Calculated properties

| formula | space group | system | method | remark | result | experiment |
|---|---|---|---|---|---|---|
| CsO(010) slab | Immm | 6.4-Å-thick slab | DFT (r2SCAN) | - | E_vac − E_CBM 0.74 eV | - |
| Mg2SiGeO6 | Cm | neutral F(i), 30-atom supercell | DFT (PBEsol) | - | calculated maximum gap around the Fermi energy 2.837 eV; calculated energy gap between occupied and unoccupied states 0.177 eV | - |
| SrAl2Si2 | P-3m1 | neutral N(i), 45-atom supercell | PBE+D4 | - | DOS near EF (about ±0.4 eV) 0.163 states/eV per atom | - |
| cubic ZnTe(110) slab | - | 10.9-Å-thick slab | rSCAN | - | valence band maximum below the vacuum level 5.52 eV | ionisation energy 5.76 eV ((110) face) |
| Co2Ag2Al3 | Cm | - | SevenNet-l3i5 (machine-learned potential) | - | modulus of rigidity (Hill average) 26.05 GPa; VRH Young's modulus 72.13 GPa; Poisson's ratio νH in the Hill approximation 0.384; polycrystalline longitudinal sound velocity 4.617 km s⁻¹; S-wave velocity of the polycrystalline material 2.001 km s⁻¹; θD from elastic constants 272.2 K | - |
| rock-salt LaTe | Fm-3m | Y substituting for La, 1 in 16 | PET-MAD-S 1.6 (machine-learned potential) | - | substitution energy E_sub 0.66 eV | - |
| ThAl2 | Fd-3m | Zn(Al), 1/16 substitution | DFT (r2SCAN) | - | unit cell dimension a 8.028 angstrom; avg. dopant–NN distance (6 neighbors) 2.817 angstrom; atomic volume change ΔΩ/Ω0 -0.292 % | - |
| P | - | Zn substituting for P in a sheet, 1 in 32 | hybrid DFT (HSE06) | - | E_vac − E_CBM 5.79 eV | - |
| W2GeSi3(001) slab | Imma | 8.0-Å-thick slab | DFT (PBE) | - | γ_surf 2.05 J/m2 | - |
| CoNiGe2 | Pmn21 | (010) surface, 15.8 Å film | DFT (PBE) | - | work function φ 4.64 eV | - |
| BaSr4O5(010) slab | Immm | 10.4-Å-thick slab | DFT (PBEsol) | - | E_vac − E_CBM 1.14 eV | - |
| PtAuBiSn | P3m1 | - | DFT (r2SCAN) | doubtful: the cell and its end members may not have kept one structure | ΔE_mix vs. P-6m2 Pt2BiSn and P-6m2 Au2BiSn -1.108 meV/atom | - |
| Mo2S2SeTe | Cm | two-dimensional crystal, 2-layer stack | PBE+D3(BJ) | - | mean distance to the closest neighbouring atom 2.478 angstrom; separation of the outermost nuclei along the surface normal 9.780 angstrom; mean spacing of neighbouring layers 6.323 angstrom | - |
| tolbachite (CuCl2) | - | Au(Cu), 25% Au doping | PBE+D3(BJ) | doubtful: the moment doesn't fit the electron count, so bands are partly filled on this k-mesh | calculated maximum gap around the Fermi energy 2.499 eV; calculated energy gap between occupied and unoccupied states 0.000 eV | - |
| SnGe | P3m1 | Si(Ge) (next to 4 Ge), 1/12 substitution | SevenNet-l3i5 (machine-learned potential) | - | substitution energy E_sub 0.15 eV | - |
| NbSSe | R3m | - | rev-vdW-DF2 | - | DOS near EF (about ±0.2 eV) 0.929 states/eV per atom; mean Fermi velocity ⟨vF⟩ 2.184 10⁵ m/s | - |
| rhombohedral LaAlO3 | R-3c | (11-20) surface, 10.7 Å film | DFT (PBEsol) | - | E_vac − E_CBM 2.55 eV | - |
| KAg2AsO4 | I-42m | (100) surface, 5.9 Å film | SevenNet-0 (machine-learned potential) | - | γ_surf 0.25 J/m2 | - |
| honeycomb Na2IrO3 | - | neutral V(Na) (site 3 of 3), relative to the pure elements, supercell of 36 atoms | DFT (r2SCAN) | doubtful: it includes the strain energy of another functional's geometry | energy of formation 2.31 eV | - |
| wurtzite MgO(10-10) slab | - | 14.3-Å-thick slab | MS2 | - | calculated min. direct gap 3.291 eV | bulk MgO (Fm-3m): band gap 7.8 eV (direct) |
| FePdNi(010) slab | Imm2 | 3.5-Å-thick slab | BLYP | doubtful: it includes the strain energy of another functional's geometry | γ_surf 1.58 J/m2 | - |
| In4GaAlAs6 | Cm | - | PET-OMAD-S (machine-learned potential) | - | modulus of rigidity (Hill average) 27.75 GPa; VRH Young's modulus 71.60 GPa; Poisson's ratio νH in the Hill approximation 0.290; empirical-model Hv 4.190 GPa; polycrystalline longitudinal sound velocity 4.215 km s⁻¹; S-wave velocity of the polycrystalline material 2.292 km s⁻¹ | - |
| wurtzite SiGe | - | Bi(Ge), 1/24 substitution | rSCAN | - | calculated maximum gap around the Fermi energy 0.424 eV; calculated energy gap between occupied and unoccupied states 0.000 eV | Si0.5Ge0.5 (alloy, amorphous): optical gap 1.45 eV (film, hydrogenated a-Si,Ge:H, about 50 at.% Ge, glow discharge, Tauc plot) |
| HfZrC(100) slab | Pmn21 | 8.3-Å-thick slab | DFT-LDA | - | mean distance to the closest neighbouring atom 2.178 angstrom; film thickness t from the outermost nuclear positions 6.519 angstrom; minimum interatomic distance 2.112 angstrom | - |